CuPt-ordered Ga0.5Al0.5As / r2SCAN / r2SCAN Boltzmann-transport lattice thermal conductivity κl along the best-conducting direction at room temperature 46.33 W m⁻¹ K⁻¹
SnMg2SiAs4 in I-4 / r2SCAN / r2SCAN Boltzmann-transport lattice thermal conductivity κl along the best-conducting direction at room temperature 14.51 W m⁻¹ K⁻¹
SnMg2GeN4 in I-42m / r2SCAN / r2SCAN Boltzmann-transport lattice thermal conductivity κl along the best-conducting direction at room temperature 61.04 W m⁻¹ K⁻¹
Sr2OSe in Pmmn / r2SCAN / r2SCAN Boltzmann-transport lattice thermal conductivity κl along the best-conducting direction at room temperature 4.44 W m⁻¹ K⁻¹
BiSmTe3 in R3m / r²SCAN+D4 / r2SCAN Boltzmann-transport lattice thermal conductivity κl along the best-conducting direction at room temperature 2.49 W m⁻¹ K⁻¹
AlCuTe2 in I-42d / r2SCAN / r2SCAN Boltzmann-transport lattice thermal conductivity κl along the best-conducting direction at room temperature 9.84 W m⁻¹ K⁻¹
BeGeSbP in Cc / r2SCAN / r2SCAN Boltzmann-transport lattice thermal conductivity κl along the best-conducting direction at room temperature 33.75 W m⁻¹ K⁻¹
PtZnO3 in R-3 / r²SCAN+rVV10 / r2SCAN Boltzmann-transport lattice thermal conductivity κl along the best-conducting direction at room temperature 15.50 W m⁻¹ K⁻¹
Ti4Li2O9 in P-3c1 / r2SCAN / r2SCAN Boltzmann-transport lattice thermal conductivity κl along the best-conducting direction at room temperature 4.27 W m⁻¹ K⁻¹
HgCu2SiTe2Se2 in C2 / r²SCAN+rVV10 / r2SCAN Boltzmann-transport lattice thermal conductivity κl along the best-conducting direction at room temperature 1.73 W m⁻¹ K⁻¹
MgHg2Te3 in Imm2, temperature: 300 / r2SCAN / r2SCAN Boltzmann-transport lattice thermal conductivity κl along the best-conducting direction at room temperature 0.86 W m⁻¹ K⁻¹ / average LTC at room temperature excluding isotope scattering, from r2SCAN Boltzmann transport calculations 0.76 W m⁻¹ K⁻¹ / four-phonon (4ph) share of scattering among the phonons responsible for heat transport at room temperature from the Peierls–Boltzmann equation in r2SCAN 33.3 % / mean free path above which phonons carry half of the heat at room temperature (Boltzmann transport, r²SCAN) 49.2 nm / phononic thermal conductivity κph parallel to the crystallographic a axis at room temperature from the BTE at the r2SCAN level 0.86 W m⁻¹ K⁻¹ / κ_lat,b (300 K, BTE, r2SCAN) 0.61 W m⁻¹ K⁻¹
GaCdSbS in R3m / r2SCAN / r2SCAN Boltzmann-transport lattice thermal conductivity κl along the best-conducting direction at room temperature 12.05 W m⁻¹ K⁻¹
scheelite-type YAsO4 in I41/a / r2SCAN / r2SCAN Boltzmann-transport lattice thermal conductivity κl along the best-conducting direction at room temperature 12.96 W m⁻¹ K⁻¹
AlSe in R3m / r²SCAN+D4 / r2SCAN Boltzmann-transport lattice thermal conductivity κl along the best-conducting direction at room temperature 36.76 W m⁻¹ K⁻¹
Sr3Sn2O7 in Cmc21 / r2SCAN / r2SCAN Boltzmann-transport lattice thermal conductivity κl along the best-conducting direction at room temperature 2.78 W m⁻¹ K⁻¹
ScRbO2 in P63/mmc / r2SCAN / r2SCAN Boltzmann-transport lattice thermal conductivity κl along the best-conducting direction at room temperature 10.00 W m⁻¹ K⁻¹
ZnCu2SiTeSe3 in Cm / r2SCAN / r2SCAN Boltzmann-transport lattice thermal conductivity κl along the best-conducting direction at room temperature 5.51 W m⁻¹ K⁻¹
chalcopyrite ZnSiP2 / r2SCAN / r2SCAN Boltzmann-transport lattice thermal conductivity κl along the best-conducting direction at room temperature 27.84 W m⁻¹ K⁻¹ / r2SCAN isotope effect P = (κ_pure − κ_nat)/κ_nat on the lattice thermal conductivity at room temperature 3.5 %
ordered Mg0.2Zn0.8Se in P3m1 / r2SCAN / r2SCAN Boltzmann-transport lattice thermal conductivity κl along the best-conducting direction at room temperature 13.62 W m⁻¹ K⁻¹
ordered Ta0.5Nb0.5O2 in C2/m / r2SCAN / r2SCAN Boltzmann-transport lattice thermal conductivity κl along the best-conducting direction at room temperature 14.79 W m⁻¹ K⁻¹
chalcopyrite CuGaS2 in I-42d, temperature: 300 / r2SCAN / r2SCAN Boltzmann-transport lattice thermal conductivity κl along the best-conducting direction at room temperature 12.00 W m⁻¹ K⁻¹ / average LTC at room temperature excluding isotope scattering, from r2SCAN Boltzmann transport calculations 11.09 W m⁻¹ K⁻¹ / four-phonon (4ph) share of scattering among the phonons responsible for heat transport at room temperature from the Peierls–Boltzmann equation in r2SCAN 13.8 % / mean free path above which phonons carry half of the heat at room temperature (Boltzmann transport, r²SCAN) 212.3 nm / phononic thermal conductivity κph parallel to the crystallographic a axis at room temperature from the BTE at the r2SCAN level 10.52 W m⁻¹ K⁻¹ / κ_lat,b (300 K, BTE, r2SCAN) 10.52 W m⁻¹ K⁻¹; vs measured: thermal conductivity 9.3 W/(m K) (295 K)
NbLi3S4 in P-43m / r2SCAN / r2SCAN Boltzmann-transport lattice thermal conductivity κl along the best-conducting direction at room temperature 2.21 W m⁻¹ K⁻¹
ordered Hg0.5Cd0.5S in P3m1 / r2SCAN / r2SCAN Boltzmann-transport lattice thermal conductivity κl along the best-conducting direction at room temperature 2.04 W m⁻¹ K⁻¹
CdCu2GeTe2S2 in C2 / r2SCAN / r2SCAN Boltzmann-transport lattice thermal conductivity κl along the best-conducting direction at room temperature 3.94 W m⁻¹ K⁻¹
In5As3S3 in Pmm2 / r²SCAN+rVV10 / r2SCAN Boltzmann-transport lattice thermal conductivity κl along the best-conducting direction at room temperature 6.33 W m⁻¹ K⁻¹ / κL enhancement of the isotopically pure crystal over natural abundance at room temperature in r2SCAN with van der Waals interactions 0.27 %
Bi4O7 in P-1 / r2SCAN / r2SCAN Boltzmann-transport lattice thermal conductivity κl along the best-conducting direction at room temperature 1.42 W m⁻¹ K⁻¹
chalcopyrite SnBeAs2 / r²SCAN+rVV10 / r2SCAN Boltzmann-transport lattice thermal conductivity κl along the best-conducting direction at room temperature 26.31 W m⁻¹ K⁻¹
Sn2Rb2S3 in P21/c, temperature: 300 / r²SCAN+rVV10 / r2SCAN Boltzmann-transport lattice thermal conductivity κl along the best-conducting direction at room temperature 0.59 W m⁻¹ K⁻¹ / average LTC at room temperature excluding isotope scattering, from r2SCAN Boltzmann transport calculations 0.44 W m⁻¹ K⁻¹ / four-phonon (4ph) share of scattering among the phonons responsible for heat transport at room temperature from the Peierls–Boltzmann equation in r2SCAN 18.2 % / mean free path above which phonons carry half of the heat at room temperature (Boltzmann transport, r²SCAN) 3.7 nm / phononic thermal conductivity κph parallel to the crystallographic a axis at room temperature from the BTE at the r2SCAN level 0.59 W m⁻¹ K⁻¹ / κ_lat,b (300 K, BTE, r2SCAN) 0.37 W m⁻¹ K⁻¹
diamond cubic Si in Fd-3m / r2SCAN / r2SCAN Boltzmann-transport lattice thermal conductivity κl along the best-conducting direction at room temperature 159.79 W m⁻¹ K⁻¹
Cs2Ti4O9 in C2/m / r2SCAN / r2SCAN Boltzmann-transport lattice thermal conductivity κl along the best-conducting direction at room temperature 4.13 W m⁻¹ K⁻¹
ZnMg2S3 in Cc / r2SCAN / r2SCAN Boltzmann-transport lattice thermal conductivity κl along the best-conducting direction at room temperature 13.97 W m⁻¹ K⁻¹
BaGeTeO6 in P-6c2 / r2SCAN / r2SCAN Boltzmann-transport lattice thermal conductivity κl along the best-conducting direction at room temperature 11.78 W m⁻¹ K⁻¹